First-principles data

trigonal Ti$_{4}$Al$_{2}$CO (space group No. 164), spin-orbit: if heavy by r²SCAN -> resistivity at 300 K of a square wire 8 nm wide in r2SCAN, with any correction for spin-orbit coupling 41.9 μΩ cm
perovskite LaLuO$_{3}$ by HSEsol -> formation energy -3.7 eV per atom
tetragonal Cu$_{2}$Ag$_{3}$ (space group No. 129) by r²SCAN -> volume 15 Å³ per atom
monoclinic Nb$_{5}$Se$_{2}$S$_{2}$ (space group No. 12) by r²SCAN -> formation energy -0.9 eV per atom
tetragonal ordered AgCd$_{0.5}$Zn$_{0.5}$ (space group No. 123) by r²SCAN -> density 9.55 g/cm³, energy above competing phases 9 meV/atom, cohesive energy 2.12 eV/atom, states at Fermi level 0.23 per eV per atom
Sc2AgSi2 (space group P4/mbm) by GGA-PBEsol -> density 4.88 g/cm³, energy above competing phases 18 meV/atom, states at Fermi level 0.54 per eV per atom
orthorhombic Cu$_{2}$ZnSiTe$_{2}$Se$_{2}$ (space group No. 42) by r2SCAN+rVV10 -> volume 24 Å³ per atom
NaCl-type LaO by r2SCAN+rVV10, with independent particles -> film's extinction coefficient k at 193 nm 0.42, film's refractive index n at 193 nm 2.34
Hf3BN2 (space group Immm) by anisotropic Eliashberg theory in r2SCAN -> superconducting temperature by anisotropic Eliashberg theory in r2SCAN 0.7 K
cubic Os$_{2}$NbGa (space group No. 225) by r²SCAN -> volume 15 Å³ per atom
tetragonal Rh$_{4}$ZnSi$_{2}$ (space group No. 123) by r²SCAN -> plasma energy in r2SCAN 6.25 eV, resistivity at 300 K of a square wire 8 nm wide in r2SCAN 17.1 μΩ cm, phonon-limited resistivity at 77 K by Ziman's formula in r2SCAN 0.65 μΩ cm, Drude lifetime of the electrons at 300 K 26.2 fs, rise of the phonon-limited resistivity with temperature at 300 K in r2SCAN 0.377 % per K, ratio of the highest to the lowest resistivity by direction in r2SCAN 1.01
Zn3MoN4 (space group Pmn21) by ensemble Monte Carlo (on r2SCAN's valleys corrected by HSE06) (remark: with couplings borrowed from higher states) -> maximum drift velocity of electrons 0.70 10⁷ cm/s, field at which electrons reach 90% of their maximum velocity 1000 kV/cm, electron mobility along the field by Monte Carlo 25 cm²/(V s), mean energy of electrons at 100 kV/cm 0.045 eV, mean velocity of electrons over their first 50 nm at 100 kV/cm 0.20 10⁷ cm/s, drift velocity of electrons at 100 kV/cm 0.20 10⁷ cm/s
(211)-oriented A15 Nb$_{3}$Ga surface by r²SCAN -> work function 3.9 eV
tetragonal K$_{4}$Nb$_{3}$O$_{10}$ (space group No. 139) by r²SCAN -> shear modulus 59 GPa, Young's modulus 152 GPa
cubic K$_{3}$BaNb$_{4}$O$_{12}$ (space group No. 229) by r²SCAN -> shear modulus 121 GPa, Young's modulus 300 GPa
cubic Y2O3 (space group Ia-3) by r²SCAN -> magnetic moment 0.0 μB per atom
tetragonal U$_{2}$PtC$_{2}$ (space group No. 139) by GGA-PBEsol -> mean spin polarisation of a current that phonons alone scatter -70 %, largest spin polarisation along any direction of a current that phonons alone scatter 75 %, size of the mean spin polarisation of a current that phonons alone scatter 70 %, phonon-limited resistivity at 300 K along the best direction 29.21 μΩ cm
ilmenite-type LiNbO3 (space group R-3) by HSE (remark: without LO-TO splitting) -> highest zone-center phonon 810 cm⁻¹; vs expt.: highest zone-centre phonon = 738 cm⁻¹ (powder, Raman scattering)
(01$\bar{1}$2)-oriented rhombohedral CuAlS$_{2}$ surface (space group No. 166) by r²SCAN -> surface energy 0.4 J/m²
LaZnSbO (space group P4/nmm) by r2SCAN with the gap of HSE06, with independent particles -> film's extinction coefficient k at 248 nm 2.59, film's refractive index n at 248 nm 1.81
rhombohedral Na$_{2}$Sb$_{4}$O$_{11}$ (space group No. 167), temperature: 300 by HSE -> lattice thermal conductivity along c at 300 K by the Boltzmann equation in HSE06 4.97 W/(m K)
BaAu4Al4 (space group I4/m) by r²SCAN -> lowest optical vibration at Γ 22 cm⁻¹, highest vibration at Γ, without the longitudinal shift 369 cm⁻¹
cubic Pd$_{3}$SnH (space group No. 221) by r²SCAN -> formation energy -0.4 eV per atom
GeSeS (space group P21/c) by r²SCAN -> density 3.70 g/cm³, energy above competing phases 8 meV/atom, cohesive energy 3.47 eV/atom; vs expt.: GeSeS (α): density = 4 g/cm³